- wurtzite BeO (P63mc), +3% uniaxial strain along [0001], other dimensions held: GGA-PBEsol lowest optical phonon at the zone centre (negative if imaginary) 316.1 cm⁻¹, mean electronic relative permittivity 3.138 [observed: unstrained BeO (P63mc): electronic permittivity 2.9 (from n squared)]
- ZnSiN<sub>2</sub> (P3m1, No. 156): GGA-PBEsol hole mass (harmonic mean over directions) 0.622 m_e, shear modulus (Hill average) 94.31 GPa, Young's modulus (Hill average) 241.6 GPa, elastic constant C11 319.3 GPa, elastic constant C12 125.3 GPa
- AgH2N (I-4), at 2 GPa: r²SCAN lattice constant a 5.298 Å, lattice constant c 11.70 Å, density 5.011 g/cm³, mean distance to the nearest neighbour 1.378 Å, mean distance from the Ag site to its first shell of neighbours 2.642 Å
- inverse perovskite La<sub>3</sub>InN, (001) plane strained biaxially by -1.2%: GGA-PBEsol density of states within about 0.2 eV of the Fermi level 0.510 states/eV per atom, energy relative to the unstrained cell 4.010 meV/atom, mean in-plane stress, positive in tension -2.039 GPa
- GaAlO<sub>3</sub> (R-3c, No. 167): GGA-PBE energy of formation -2.30 eV per atom
- ordered Sc<sub>0.75</sub>Al<sub>0.25</sub>N (P-43m, No. 215), -0.75% uniaxial deformation along [110]: GGA-PBEsol mean electron mass 0.49 electron masses
- CeLaFe<sub>2</sub>Ge<sub>2</sub> (P4mm, No. 99): PET-OMat-S (machine-learned potential) shear modulus (Hill average) 23.94 GPa, Young's modulus (Hill average) 63.68 GPa, elastic constant C11 139.6 GPa, elastic constant C12 45.64 GPa, elastic constant C13 39.51 GPa, elastic constant C33 68.57 GPa
- PtPdSi (F-43m): PET-MAD-S 1.6 (machine-learned potential) (remark: without LO-TO splitting) top optical phonon 313 cm⁻¹
- defect chalcopyrite ZnGa<sub>2</sub>Se<sub>4</sub>: HSE06@PBE theoretical smallest direct gap 2.419 eV [observed: band gap 2.2 eV (defect chalcopyrite, 298 K, approximate)]
- TaNbCN (Pmm2): PET-OMat-S (machine-learned potential) volume 11.3 Å³ per atom
- Al6P5As (R3): vdW-DF-cx theoretical smallest direct gap 2.257 eV
- ordered Ge<sub>0.5</sub>Si<sub>0.5</sub>O<sub>2</sub> (C2, No. 5), uniaxially strained by -1.5% along [001], zero transverse strain: LDA hole mass (harmonic mean over directions) 4.196 m_e
- TiNbGe4 (F222), at 10 GPa: r²SCAN longest distance from Ti to its first shell of neighbours 2.874 Å, change in volume -6.232 %
- Pb<sub>2</sub>P<sub>2</sub>S<sub>7</sub> (C2, No. 5), -0.5% uniaxial deformation along [001]: GGA-PBEsol lattice constant a 11.79 Å, lattice constant b 6.140 Å, lattice constant c 7.563 Å, density 4.433 g/cm³, mean distance to the nearest neighbour 2.187 Å, shortest distance from P to its first shell of neighbours 1.996 Å
- Ge3Si3N8 (C2): PET-OMat-S (machine-learned potential) shear modulus (Hill average) 127.1 GPa, Young's modulus (Hill average) 318.7 GPa
- In2TeSe (Cm), Cm order with 48% unlike pairs: r²SCAN (remark: doubtful: it includes the strain energy of another functional's geometry) energy of formation -0.56 eV per atom
- CuSn<sub>3</sub> (C2/m, No. 12): GGA-PBEsol (remark: doubtful) energy relative to the P63/mmc structure -87.57 meV/atom
- ordered GaTe<sub>0.5</sub>Se<sub>0.5</sub> (R3m, No. 160), (0001) plane strained biaxially by -1.5%: HSE06@PBE (remark: doubtful: the step to a band edge, which was taken from another method's bands, may not hold here) theoretical smallest direct gap 1.054 eV [observed: GaTe0.5Se0.5 (alloy, monoclinic, C2/m): band gap 1.8 eV (nanostructure, photoluminescence)]
- ordered Sc<sub>0.25</sub>In<sub>0.25</sub>Al<sub>0.5</sub>N (P1, No. 1), ordered, space group P1, 56% unlike pairs: MS2 (remark: doubtful: it includes the strain energy of another functional's geometry) energy relative to the Pm order -9.805 meV/atom
- wurtzite Si<sub>0.5</sub>Ge<sub>0.5</sub> (P6<sub>3</sub>mc, No. 186), (11-20) plane strained biaxially by +2.4%: GGA-PBEsol volume 22.2 Å³ per atom
- ordered W<sub>0.25</sub>Mo<sub>0.75</sub>Te<sub>2</sub> (P-6m2, No. 187): LDA theoretical band gap 0.70 eV
- IrO<sub>2</sub>, sheet, +1% in-plane biaxial strain: r²SCAN density of states within about 0.2 eV of the Fermi level 0.872 states/eV per atom, energy relative to the unstrained cell 3.867 meV/atom, mean in-plane stress, positive in tension 2.069 N/m
- PbMgSSe (R3m): GGA-PBEsol mean electron mass 0.27 electron masses
- Sc<sub>3</sub>BiO<sub>6</sub> (R3, No. 146): HSE theoretical band gap 4.18 eV